{"formula": "PbCrO(BO3)", "sg": "Pnma", "observed": "volume 12.00 Å³/atom (diffraction)", "xc": "r2SCAN+rVV10", "cell volume per atom [Å3/atom]": 11.9}
{"formula": "La2GaSe", "sg": "Cmcm, orthorhombic", "xc": "HSE", "calculated E_gap [eV]": 0.00}
{"formula": "chalcostibite copper antimony disulfide", "sg": "Pnma, orthorhombic", "observed": "density 4.95 g/cm³ (chalcostibite, natural mineral)", "xc": "r2SCAN+rVV10", "ρ [g/cc]": 5.04, "E_compound − E_competing phases [meV/atom]": 2, "cohesive energy (E_coh) [eV per atom]": 3.58}
{"formula": "Cs2UF7", "sg": "P21/c", "case": "(111) surface", "xc": "r2SCAN+rVV10", "surface energy [J/m^2]": 0.24}
{"formula": "LaSc3Te6", "sg": "P21/m", "xc": "HSE", "calculated minimum direct band gap [eV]": 0.49, "calculated fundamental gap including spin–orbit effects [eV]": 0.32}
{"formula": "Pb4Hf3TeO13", "sg": "R3m, rhombohedral", "xc": "HSE", "calculated E_gap [eV]": 2.51}
{"formula": "NbFe6Ge6", "sg": "P6/mmm, hexagonal", "xc": "r²SCAN", "ΔEf [eV per atom]": -0.11}
{"formula": "Gd11InAl20O48", "sg": "F222, orthorhombic", "xc": "r²SCAN", "cell volume per atom [Å3/atom]": 11.0}